GaAl3P4 in Pmm2, no. 25, neutral Al on the Ga site, under -0.75% of biaxial strain in the (100) plane ({110} on the underlying cubic axes), 32-atom cell by PBEsol0 -> calculated largest eigenvalue gap in the neighborhood of the Fermi level 2.746 eV, calculated energy of the lowest unoccupied state relative to the highest occupied state 2.746 eV
SrSnF6 in Fm-3m, no. 225 by PBEsol+D3 -> calculated largest eigenvalue gap in the neighborhood of the Fermi level 5.780 eV, calculated energy of the lowest unoccupied state relative to the highest occupied state 5.780 eV
MgCd2S2Se in Imm2, As substituting for Se, 1 in 5 by TM (remark: doubtful) -> calculated largest eigenvalue gap in the neighborhood of the Fermi level 0.750 eV
gamma-CaSO4 in P6_422, no. 181, vanadium incorporated on the S sublattice, 1 in 6 by DD-r²SCANH -> calculated largest eigenvalue gap in the neighborhood of the Fermi level 4.448 eV, cell spin magnetic moment 1 Bohr magnetons, largest atomic spin magnetic moment 0.435 Bohr magnetons
Ba2LaRuO6 in R-3, no. 148, Sc incorporated on the Ba sublattice, 1 in 6 by HSE12 (remark: not the ground state; doubtful) -> calculated largest eigenvalue gap in the neighborhood of the Fermi level 1.078 eV
artroeite (H2PbAlO2F3), neutral F monovacancy (next to 1 Al), 36-atom cell by HSE -> calculated largest eigenvalue gap in the neighborhood of the Fermi level 4.094 eV, calculated energy of the lowest unoccupied state relative to the highest occupied state 1.191 eV, cell spin magnetic moment 1 Bohr magnetons, largest atomic spin magnetic moment 0.151 Bohr magnetons
Ba2In2O5 in Ima2, Zn substituting for In (6-fold site), 1 in 8 by HSE -> calculated largest eigenvalue gap in the neighborhood of the Fermi level 1.752 eV, calculated energy of the lowest unoccupied state relative to the highest occupied state 0.000 eV [measured: Ba2In2O5 (Ima2): optical gap = 2.94 eV (at an unstated temperature, by diffuse reflectance spectroscopy, on a polycrystal)]
MgVI4 in R-3m, no. 166, Sc incorporated on the Mg sublattice, 1 in 4 by HSE06+D3(BJ) -> calculated largest eigenvalue gap in the neighborhood of the Fermi level 2.508 eV, calculated energy of the lowest unoccupied state relative to the highest occupied state 0.000 eV, cell spin magnetic moment 13 Bohr magnetons, largest atomic spin magnetic moment 2.700 Bohr magnetons
Mg2Cd3SSe4 in Imm2, no. 44 by HSE -> calculated largest eigenvalue gap in the neighborhood of the Fermi level 2.309 eV, calculated energy of the lowest unoccupied state relative to the highest occupied state 2.309 eV
Cd7ZnSeTe7 in Cm, P substituting for Te (site 3 of 7), 1 in 21 by HSE -> calculated largest eigenvalue gap in the neighborhood of the Fermi level 1.188 eV, calculated energy of the lowest unoccupied state relative to the highest occupied state 0.000 eV
Cd2Zn2Se3Te in Pm, no. 6 by WC -> calculated largest eigenvalue gap in the neighborhood of the Fermi level 0.564 eV, calculated energy of the lowest unoccupied state relative to the highest occupied state 0.564 eV
Cs2Sb2Al2O7 in P-3m1, no. 164 by HSE -> calculated largest eigenvalue gap in the neighborhood of the Fermi level 4.721 eV, calculated energy of the lowest unoccupied state relative to the highest occupied state 4.721 eV
cubic ZrV2O7 in Pa-3, no. 205, Ir incorporated on the vanadium sublattice, 1 in 8 by HSE (remark: doubtful) -> calculated largest eigenvalue gap in the neighborhood of the Fermi level 2.069 eV [measured: undoped ZrV2O7 (Pa-3): optical gap = 2.05 eV (ceramic, 298 K, UV-vis absorption)]
Ruddlesden-Popper Sr2TiO4 in I4/mmm, Ba substituting for Sr, 1 in 10 by MN15 -> calculated largest eigenvalue gap in the neighborhood of the Fermi level 5.299 eV, calculated energy of the lowest unoccupied state relative to the highest occupied state 5.299 eV [measured: undoped Sr2TiO4 (I4/mmm): band gap = 3.5 eV (powder, UV-Vis against BaSO4)]
beta′-MoO3, Y incorporated on the Mo sublattice (site 2 of 2), 1 in 8 by GGA-PBEsol -> calculated largest eigenvalue gap in the neighborhood of the Fermi level 1.315 eV, calculated energy of the lowest unoccupied state relative to the highest occupied state 0.000 eV [measured: undoped MoO3 (Pnma): optical gap = 3.05 eV (approximate)]
InGa5Sb6 in P3m1, no. 156, neutral In on the Ga site (site 1 of 5), 48-atom cell by r²SCANh -> calculated largest eigenvalue gap in the neighborhood of the Fermi level 0.571 eV, calculated energy of the lowest unoccupied state relative to the highest occupied state 0.571 eV
Mg3MnN3 in P3, no. 143, neutral Mg on the Mn site, 42-atom cell by MGGAC (remark: doubtful: the moment doesn't fit the electron count, so bands are partly filled on this k-mesh) -> calculated largest eigenvalue gap in the neighborhood of the Fermi level 0.736 eV, calculated energy of the lowest unoccupied state relative to the highest occupied state 0.000 eV
Ag2VAsO6 in P-1, no. 2, K incorporated on the Ag sublattice (3-fold site), 1 in 8 by HSE -> calculated largest eigenvalue gap in the neighborhood of the Fermi level 2.664 eV, calculated energy of the lowest unoccupied state relative to the highest occupied state 2.664 eV
In6GaSb7 in P1, no. 1 by HSE -> calculated largest eigenvalue gap in the neighborhood of the Fermi level 0.387 eV, calculated energy of the lowest unoccupied state relative to the highest occupied state 0.387 eV
GaAl2P3 in P31m, Sn substituting for Ga, 1 in 6 by TASK -> calculated largest eigenvalue gap in the neighborhood of the Fermi level 2.056 eV, calculated energy of the lowest unoccupied state relative to the highest occupied state 0.000 eV
Si in P2221, neutral Si vacancy (site 5 of 7), 72-atom cell by BEEF-vdW -> calculated largest eigenvalue gap in the neighborhood of the Fermi level 0.589 eV, calculated energy of the lowest unoccupied state relative to the highest occupied state 0.589 eV [measured: undoped Si (diamond structure, Fd-3m): band gap = 1.1 eV (0 K)]
Rb4AuICl2 in P2/m, no. 10, neutral Au monovacancy, 32-atom cell by HSE -> calculated largest eigenvalue gap in the neighborhood of the Fermi level 3.035 eV, calculated energy of the lowest unoccupied state relative to the highest occupied state 0.556 eV, cell spin magnetic moment 1 Bohr magnetons, largest atomic spin magnetic moment 0.009 Bohr magnetons
Ca2Sb2O7 in Imma, P substituting for O (2-fold site), 1 in 28 by LDA (remark: doubtful) -> calculated largest eigenvalue gap in the neighborhood of the Fermi level 0.356 eV [measured: undoped Ca2Sb2O7 (weberite, Imma): band gap = 3.9 eV]
Ag2CuAsS4 in I-4, no. 82 by HSE -> calculated largest eigenvalue gap in the neighborhood of the Fermi level 1.547 eV, calculated energy of the lowest unoccupied state relative to the highest occupied state 1.547 eV